[DFT (r2SCAN)] orthorhombic ScCoSb (Pnma): shear elastic modulus = 54 GPa, elastic modulus (E) = 139 GPa
[DFT (r2SCAN)] orthorhombic Ti₉Ni₇ (Amm2), spin-paired calculation: density = 6.29 g/cm³, cohesive energy of the solid = 4.91 eV/atom, Fermi-level density of states = 1.129 per eV per atom
[hybrid DFT (HSE06)] elpasolite Cs2NaYF6 (Fm-3m): volume = 18.9 Å³/atom
[r2SCAN+rVV10] monoclinic Bi₂Sc₂Hf₃S₁₂ (C2/m): volume = 23.9 Å³/atom
[DD-RSH-CAM with spin-orbit coupling] hexagonal BiTeCl (P6₃mc): calculated difference between the lowest direct and fundamental band gaps (E_dir − Eg) in DD-RSH-CAM = 0.04 eV
[r2SCAN+U] monoclinic Cs₃CoFeO₅ (Pm): heat of formation = -1.51 eV/atom
[DFT (r2SCAN)] hexagonal CaCuP (P6₃/mmc): density = 4.07 g/cm³, ΔE vs. competing phases = -131 meV atom⁻¹, cohesive energy of the solid = 4.12 eV/atom, Fermi-level density of states = 0.037 per eV per atom
[DFT-PBE] hexagonal CaCu₂ (P6/mmm): heat of formation = -0.11 eV/atom
[DFT (r2SCAN)] cubic KTaF₆ (Fm3̄m): magnetization M = 0.00 μ_B/atom
[r2SCAN+U] LiCrF4 (C2): calculated Eg (direct) = 3.43 eV
[DFT (r2SCAN)] orthorhombic LiBaMn₂As₃ (Pmm2): maximum on-site magnetic moment = 4.05 μ_B, volume magnetization μ0M = 0.58 T, magnitude of the spin polarisation P at the Fermi energy = 100 %, energy of the lowest non-ferromagnetic order relative to the ferromagnetic state = 30.4 meV per magnetic atom
[DFT (r2SCAN)] tetragonal LiFeCoGe (I4̄m2): heat of formation = -0.04 eV/atom
[hybrid DFT (HSE06)] monoclinic Pr₄Lu₂O₉ (C2/m) (remark: 4f levels left out): calculated Eg (direct) = 5.06 eV
[r2SCAN+U] NaBaVO4 (P21/c): heat of formation = -2.76 eV/atom
[hybrid DFT (HSE06)] rhombohedral LaSbOTe₂ (R3̄m): calculated Eg (direct) = 1.31 eV
[r2SCAN+rVV10] ErBi2O4I (P4/mmm): volume = 18.0 Å³/atom; vs observed: volume = 18.07 Å³/atom (diffraction)
[DFT (r2SCAN)] trigonal Co₂Ni₇H (P3̄1m): ΔE vs. competing phases = 30 meV atom⁻¹, Fermi-level density of states = 0.99 per eV per atom
[r2SCAN+rVV10] Sr3Ga2O5(OH)2 (C2/m), no spin: density = 5.26 g/cm³, cohesive energy of the solid = 4.99 eV/atom
[hybrid DFT (HSE06)] cubic RbSbO₃ (Pn3̄): calculated band gap = 3.73 eV
[r2SCAN+rVV10] monoclinic BaGa₂As₂ (P2₁/c): incompressibility = 45 GPa
[DFT (r2SCAN)] orthorhombic LiAlSiO₄ (Imma): calculated band gap = 5.72 eV
[r2SCAN+rVV10] NaCuZrTe3 (Pnma): magnetization M = 0.00 μ_B/atom
[r2SCAN+D3] rhombohedral La₂TeI₂ (R3̄m): volume = 38.7 Å³/atom
[hybrid DFT (HSE06)] tetragonal Ba₃Hf₂O₇ (I4/mmm): magnetization M = 0.00 μ_B/atom
[DFT (r2SCAN)] orthorhombic BeSc₂S₄ (Pnma): density = 2.76 g/cm³, cohesive energy of the solid = 5.27 eV/atom
[DFT (r2SCAN)] tetragonal Gd₄GeO₄ (I4/m): heat of formation = -2.98 eV/atom
[DFT (r2SCAN)] tetragonal Rb₂Ca₉Se₉ (I4/mmm): volume = 31.1 Å³/atom
[r2SCAN+rVV10] K2GeBr6 (Fm-3m): calculated Eg (direct) = 0.78 eV
[DFT (r2SCAN)] trigonal MnOsAl (P3m1): heat of formation = -0.37 eV/atom
[DFT (r2SCAN)] monoclinic NdSmO₃ (Cm): volume = 15.4 Å³/atom
[r2SCAN+U+rVV10] rhombohedral CoNbI₆ (R3) (remark: the magnetic order is undecided): magnetization M = 0.00 μ_B/atom
[r2SCAN+rVV10] monoclinic Zr₂I₃Br (Cm): volume = 30.7 Å³/atom